[PET-OMat-S (machine-learned potential)] Ta2W2MoN5 (space group #156) (remark: without LO-TO splitting): highest-frequency Γ mode without LO–TO splitting = 529 1/cm
[PBEsol] Zn7S3SeTe3 (space group #160): atomic volume = 23 Å^3/atom
[PBEsol] InGaS2 (space group #5): ΔHf = -0.5 eV per atom
[HSE06+D3(BJ)] Zr3TeSe5 (space group P31m): atomic volume = 25 Å^3/atom
[PBEsol] MgNi (space group #123) (remark: without LO-TO splitting): highest-frequency Γ mode without LO–TO splitting = 292 1/cm
[r2SCAN] B2NP (space group #115) (remark: without LO-TO splitting): highest-frequency Γ mode without LO–TO splitting = 922 1/cm
[LDA] Sr3Bi2O8 (space group R-3m): atomic volume = 16 Å^3/atom
[PBEsol] RbKAu2SeS (space group #38): calculated energy gap = 1.8 eV
[r2SCAN+rVV10] Al2Pt (space group #140): atomic volume = 16 Å^3/atom [observed: Al2Pt (Fm-3m): volume 17.20 Å³/atom (diffraction)]
[WC] CdRh2Zn (space group Fm-3m) (remark: doubtful): mean magnitude of the group velocity on the Fermi surface = 4.214 10⁵ m/s
[r2SCAN] TiRh2Ge (space group #139): density of states within about 0.4 eV of the Fermi energy = 0.450 states/eV per atom, maximum phonon frequency at Γ (simulation cell) = 312.3 1/cm
[PBEsol] SrGaP (space group #156): calculated energy gap = 0.0 eV
[PBEsol] TiIrRhCd (space group #216): density of states within about 0.2 eV of the Fermi energy = 0.237 states/eV per atom, mean magnitude of the group velocity on the Fermi surface = 3.807 10⁵ m/s, Hill shear modulus = 71.73 GPa, E_Hill = 193.6 GPa, ν (Hill average) = 0.349, longitudinal wave speed cL in a polycrystal = 4.976 km/s
[r2SCAN] gallium niobate (GaNbO4) (space group #12), +4.5% biaxial strain in the (010) plane: E_strained − E_unstrained = 40.39 meV atom⁻¹, mean in-plane stress σ∥ (positive = tensile) = 9.951 GPa
[PBEsol] lithium peroxide (LiO) (space group #136): atomic volume = 10 Å^3/atom [observed: LiO (P63/mmc): volume 8.37 Å³/atom (diffraction)]
[G0W0+BSE] CaInI3 (space group #63): refractive index at λ = 589 nm from the Bethe–Salpeter equation = 2.348